GGA-PBEsol gives InAlSb2 (R3m) (+2% biaxial strain in the (0001) plane, other dimensions held) (remark: without LO-TO splitting) a maximum zone-center phonon frequency (no LO-TO splitting) of 297 1/cm. AM05 gives Ti₃Cr₃CN₅ (P3m1, #156) a DOS within ~0.4 eV of EF of 0.643 states/eV per atom, a spin polarization near the Fermi level of 37.43 % and a largest local magnetic moment (spin contribution) of 2.119 μB. r²SCAN gives α-quartz SiO₂ (P3₂21, #154) a median ħω of optical transitions of 14.30 eV. PET-MAD-S 1.6 (machine-learned potential) gives 4H-ZnS (uniaxial strain ∥ [11̄00]: -3%) a cell volume per atom of 19 Å³/atom. Measurements on unstrained ZnS (4-layer polytype, P63mc) find a volume of 19.81 Å³/atom (diffraction). HSE06+D3 gives CO₂ (Pa3̄, #205) (P = 3 GPa) a cell parameter a of 5.305 angstrom, a mass density of 1.958 g/cc, an average nearest-neighbour interatomic distance of 1.160 angstrom, a shortest bond length from C to its first coordination sphere of 1.160 angstrom, a longest C bond length in the first coordination shell of 1.160 angstrom and a volumetric change of -18.40 %. Measurements on CO2 (cubic, Pa-3) at ambient pressure find a = 5.641 Å and a density of 1.56 g/cm³ (194 K). GGA-PBEsol gives Mg₂NbO₃ (C2/m, #12) (remark: doubtful: it relaxed to a cell whose proportions differ from the given one's by over 8%) a formation energy of -2.2 eV/atom. GAM gives Ca3Ga4Si2 (C2/m) (remark: doubtful: it includes the strain energy of another functional's geometry) a formation energy of -0.1 eV/atom. GGA-PBEsol gives SrCa3Ni4 (P3m1) a formation energy of -0.1 eV/atom. GGA-PBEsol gives Fe₃Au₂ (P4/mmm, #123) a transverse elastic wave velocity in the polycrystal of 1.983 km s⁻¹ and a ΘD (elastic) of 277.4 K. PET-OMAD-S (machine-learned potential) predicts that MgCN₂ (I4̄2d, #122) has a formation energy of -0.6 eV/atom. In the lab, MgCN2 (R-3m) shows a formation enthalpy of -60.3 kcal/mol, or -0.654 eV/atom (298 K). r²SCAN gives BaAl₂Hf₂O₈ (P3̄, #147) (lattice parameters set to BaAl₂Ti₂O₈ values) a bulk modulus B0 of 107 GPa. GGA-PBEsol gives Cs2InBiI6 (R3) (+0.75% shear strain between [1-100] and [0001]) an average nearest-neighbour interatomic distance of 3.244 angstrom, a shortest bond length from I to its first coordination sphere of 3.063 angstrom and a longest I bond length in the first coordination shell of 3.211 angstrom.